Simulation summary

MACE-MPA-0+D3(BJ) (machine-learned potential) gives Cd3PbSe3Te in Pmm2, orthorhombic (+1.5% biaxial strain in the (010) plane) a strain energy of 1.730 meV atom⁻¹ and an average of the two in-plane principal stresses (tension taken as positive) of 0.573 GPa.
GGA-PBEsol predicts that Ga6PdCa in P4/mmm, tetragonal (on the lattice of CaPdAl6) (remark: without LO-TO splitting) has a highest phonon wavenumber at q = 0 (without LO–TO splitting) of 217 1/cm.
r2SCAN meta-GGA predicts that AlIrNb6 in Pm-3, cubic (on the lattice of W6IrAl) has a room-temperature resistivity of 57.4 micro-ohm cm.
rev-vdW-DF2 gives LaOsSi3 in I4mm (-3% biaxial strain in the (001) plane) a cell volume per atom of 17.7 Å³ per atom.
r2SCAN meta-GGA predicts that Al2PAs in P-4m2 (at 4 GPa) has a cell volume per atom of 20.7 Å³ per atom.
r2SCAN meta-GGA predicts that strontium oxide in P6_3/mmc, hexagonal has a cell volume per atom of 20.4 Å³ per atom. Experimentally, SrO (Fm-3m) has a volume of 17.19 Å³/atom (298 K, diffraction).
r2SCAN meta-GGA gives HgCdC4N4SeS3 in P1, triclinic (remark: doubtful: two programs disagree under PBEsol) a cell volume per atom of 21.1 Å³ per atom.
HSE06 hybrid DFT gives YCaPS in R3m, rhombohedral a theoretical minimum direct band gap of 2.000 eV.
GGA-PBEsol predicts that Sr2SnPbSi in Pm has a cell volume per atom of 30.1 Å³ per atom.
HSE06 hybrid DFT gives EuIrGe2 in R-3m (remark: doubtful: differences from other cells or methods may come from unequal k-meshes, smearings or other settings) a c44 of 49.33 GPa.
r2SCAN meta-GGA gives Nb3TaTi2 in P3m1, trigonal a density ρ of 8.686 g/cm3, an average nearest-neighbor distance ⟨d_NN⟩ of 2.795 Å, a lattice parameter a of 4.634 Å, a lattice parameter c of 5.709 Å and a d_avg (Nb site to first-shell neighbours) of 2.928 Å.
SG4 gives NaH2N in P2_1/m, monoclinic a cell volume per atom of 9.5 Å³ per atom. In experiments on NaH2N (Fddd), the volume is 11.79 Å³/atom (diffraction).
optB88-vdW+SOC predicts that tetranickel nitride in Pm-3m, cubic (+2.4% biaxial strain in the (001) plane, other dimensions held) has a magnetic moment per atom of 0.28 μ_B/atom.
CAM-B3LYP gives ScLuB2O6 in R-3, rhombohedral (-1% uniaxial strain along [0001]) a lowest zone-center optical phonon frequency (negative if imaginary) of 145.7 1/cm.
r2SCAN meta-GGA predicts that Zn5CdSe3Te3 in P3m1, trigonal (remark: without LO-TO splitting) has a highest phonon wavenumber at q = 0 (without LO–TO splitting) of 233 1/cm.
MACE-MPA-0+D3(BJ) (machine-learned potential) gives Zr2HfS2Se4 in P3m1, trigonal (at 1.5 GPa) (remark: without LO-TO splitting) a highest phonon wavenumber at q = 0 (without LO–TO splitting) of 317 1/cm.